MgB$_{2}$C$_{2}$ (Pnnm) | PBEsol | volume 9.2 Å³ per atom
TlBiSe2 (R3m) | HISS | volume 30.1 Å³ per atom
BiAuSr$_{2}$O$_{6}$ (C2/m), +0.8% biaxial strain in the (010) plane | PBEsol | volume 15.1 Å³ per atom
PtAl (P4/mmm) | r2SCAN | volume 14.4 Å³ per atom
Nb (Fddd) | r2SCAN+SOC | volume 18.4 Å³ per atom [expt.: Nb (Im-3m): volume = 17.98 Å³/atom (diffraction)]
rutile GeO$_{2}$ | rigid-ion Morse (force field) | volume 9.4 Å³ per atom [expt.: volume = 9.20 Å³/atom (diffraction)]
ZnCaP (C2/m) | r2SCAN+rVV10 | volume 20.9 Å³ per atom
GaPtNb$_{6}$ (Pm-3) | r2SCAN | volume 17.3 Å³ per atom
Al$_{4}$BSb$_{5}$ (R3m) | PET-MAD-S 1.6 (machine-learned potential) | volume 27.2 Å³ per atom
TiAl3-type InPd$_{3}$ | HSE12s | volume 16.0 Å³ per atom
In$_{5}$P$_{2}$As$_{2}$Sb (Imm2) | r2SCAN | volume 28.6 Å³ per atom
rock-salt GaN (Fm-3m), -2% uniaxial strain along [001] | PET-OMAD-S (machine-learned potential) | volume 9.4 Å³ per atom [expt.: unstrained GaN (P63mc): volume = 11.52 Å³/atom (diffraction)]
CdLaZn$_{4}$ (P4/mmm) | OFR2 | volume 18.5 Å³ per atom
HgCdS$_{2}$ (P-4m2) | r2SCAN-L | volume 26.2 Å³ per atom
Zn$_{3}$CaSeTe$_{3}$ (R3m), -0.8% biaxial strain in the (0001) plane | PBEsol | volume 29.2 Å³ per atom
ZrCoZnIn (F-43m) | optB88-vdW | volume 16.4 Å³ per atom